{"formula": "wurtzite CdS", "sg": "P63mc", "case": "+1.5% shear strain between [0001] and [11-20]", "xc": "sX-LDA", "theoretical smallest direct gap [eV]": 1.747, "measured": "unstrained CdS (P63mc): band gap 2.42 eV"}
{"formula": "C10Br8", "sg": "P21/c", "xc": "rVV10", "theoretical band gap [eV]": 1.73}